First-principles data

In the lab, HfRh (Pm-3m) shows a formation enthalpy of -191.6 kJ/mol (experimental value quoted from Topor and Kleppa). At the DFT (PBEsol) level, HfRh [Pm-3m, no. 221] shows an E_form of -0.83 eV/atom. At the SevenNet-l3i5 (machine-learned potential) level, NaLaNiCuAs2 [P-6m2] (2 + 2 superlattice) shows an E_form of -0.64 eV/atom. In experiments on NiSi2 (Fm-3m), the formation enthalpy is -86.5 kJ/mol (298 K). At the rSCAN level, NiSi2 [Fm-3m] shows an E_form of -0.33 eV/atom. In experiments on Au2Al (γ), the formation enthalpy is -104.7 kJ/mol. At the DFT (PBEsol) level, MoSi2-type Au2Al [I4/mmm, no. 139] shows an E_form of -0.36 eV/atom. According to AM05, Sc6Ru4FeCo [P4/mmm, no. 123] (1 + 1 superlattice) (remark: doubtful: it includes the strain energy of another functional's geometry) has an E_form of -0.36 eV/atom. According to r2SCAN+SOC, alpha-VIr has an E_form of -0.60 eV/atom. At the hybrid DFT (HSE06) level, InSnCu2 [P-6m2, no. 187] (3 + 3 superlattice) shows an E_form of 0.00 eV/atom. According to OFR2, KFeO3 [Pm-3m, no. 221] (remark: doubtful: it includes the strain energy of another functional's geometry) has an E_form of -1.25 eV/atom. According to SevenNet-l3i5 (machine-learned potential), TaVCo2Ni2Si6 [Pm, no. 6] (1 + 1 superlattice) has an E_form of -0.42 eV/atom. According to PBEsol+D3(BJ), CuHg2BS4 [I-4, no. 82] has an E_form of -0.37 eV/atom. At the PET-OMat-S (machine-learned potential) level, Ta2Nb2Mn3Fe [Pmm2, no. 25] (2 + 2 superlattice) shows an E_form of -0.18 eV/atom. According to PET-OMAD-S (machine-learned potential), Ir4In3Pb3 [P2/c, no. 13] (2 + 2 superlattice) has an E_form of 0.11 eV/atom. At the HSE06+D3(BJ) level, ordered Ta0.5Nb0.5PtSe3Te [P3m1, no. 156] (1 + 1 superlattice) (remark: doubtful: it includes the strain energy of another functional's geometry) shows an E_form of -0.52 eV/atom. At the TM level, Ti5Cr [P-62m, no. 189] (remark: doubtful: it includes the strain energy of another functional's geometry) shows an E_form of 0.16 eV/atom. At the r2SCAN+SOC level, WB2 [R-3m, no. 166] shows an E_form of -0.34 eV/atom. At the hybrid DFT (HSE06) level, SrNi2GaSi [P4/nmm] (remark: doubtful: it relaxed to a cell whose proportions differ from the given one's by over 8%) shows an E_form of -0.45 eV/atom.